* orthorhombic In4AlN5 [Imm2]: DFT-PBEsol mean atomic volume 14.3 Å³/atom
* CsCl-type YIr: PET-OMAD-S (machine-learned potential) mean atomic volume 19.4 Å³/atom [lab value: volume = 19.65 Å³/atom (diffraction)]